Ba10P5ClBr4 in #166 | PET-OMat-S (machine-learned potential) | bulk modulus: 25 GPa
SnSi4Ge5 in #8 | GFN1-xTB (tight binding) | bulk modulus: 75 GPa
B1 lanthanum nitride | PW91 | bulk modulus: 123 GPa; vs expt.: bulk modulus 135.5 GPa (powder, high-pressure XRD)
Sn2GeSi3N8 in #6 | PET-OMAD-S (machine-learned potential) | bulk modulus: 164 GPa
Ti2GaB (titanium gallium boride) in #194 | PET-OMAD-S (machine-learned potential) | bulk modulus: 111 GPa
ZrSiC2 in #186 | GGA-PBEsol | bulk modulus: 166 GPa
Li-Tl-Al compound Li2TlAl in #225 | PET-MAD-S 1.6 (machine-learned potential) | bulk modulus: 36 GPa
aluminum tantalate (AlTaO4) in #65 | GGA-PBE | bulk modulus: 211 GPa
CSi5 in #156 | GFN1-xTB (tight binding) | bulk modulus: 92 GPa
CoNi3CuAl5 in P4mm | SevenNet-0 (machine-learned potential) | bulk modulus: 147 GPa
cerium hexaboride (CeB6) in #221 | MACE-MPA-0 (machine-learned potential) | bulk modulus: 186 GPa; vs expt.: bulk modulus 182 GPa (simple cubic hexaboride, 300 K, Brillouin scattering)
Zn2AsBr in #160 | DFT-LDA | bulk modulus: 44 GPa
CdHgSe2 (cadmium mercury selenide) in #115 | Stillinger-Weber (force field) | bulk modulus: 53 GPa
Bi3Te2Se in #156 | GFN1-xTB (tight binding) | bulk modulus: 63 GPa
SnNbS2Se2 in #156 | PBE+D3(BJ) | bulk modulus: 40 GPa
zirconium silicate (ZrSiO4) in #216 | DFT-LDA | bulk modulus: 111 GPa; vs expt.: ZrSiO4 (phase not stated): bulk modulus 228 GPa
GaSc4N5 (gallium scandium nitride) in #87 | GGA-PBEsol | bulk modulus: 211 GPa
HfPtSe4 (hafnium platinum selenide) in #10 | PET-OMAD-S+D3(BJ) (machine-learned potential) | bulk modulus: 49 GPa
ScCd3C (scandium cadmium carbide) in #221, lattice parameters set to ScAg3C values | GGA-PBEsol | bulk modulus: 172 GPa
Nb2S3Se in P3m1 | PBE+D3(BJ) | bulk modulus: 54 GPa
Tl-Na compound TlNa2 in #191 | PET-OMAD-S (machine-learned potential) | bulk modulus: 17 GPa
Cd7HgTe8 (cadmium mercury telluride) in #8 | Stillinger-Weber (force field) | bulk modulus: 43 GPa
Ag2CaO2 (silver calcium oxide) in #15 | revPBE | bulk modulus: 39 GPa
Ho-Pt-Bi compound HoPtBi in #131 | SevenNet-0 (machine-learned potential) | bulk modulus: 91 GPa
niobium arsenide (NbAs) in #109 | DFT-LDA | bulk modulus: 185 GPa; vs expt.: bulk modulus 179.6 GPa (tetragonal, powder, 300 K, high-pressure XRD)
HgZnSTe in #160 | Stillinger-Weber (force field) | bulk modulus: 75 GPa
ScAuSTe in #25 | PET-OMAD-S (machine-learned potential) | bulk modulus: 48 GPa
B2 TiCu in #221 | GGA-PBE | bulk modulus: 129 GPa
CsRbH2 (cesium rubidium hydride) in #123 | PET-OMAD-S (machine-learned potential) | bulk modulus: 13 GPa
HgZn3S3Se in P3m1 | Stillinger-Weber (force field) | bulk modulus: 82 GPa
Ge7SeTe6 in #146 | PET-MAD-S 1.6 (machine-learned potential) | bulk modulus: 30 GPa
Li4InGe in P-6m2 | PET-MAD-S 1.6 (machine-learned potential) | bulk modulus: 32 GPa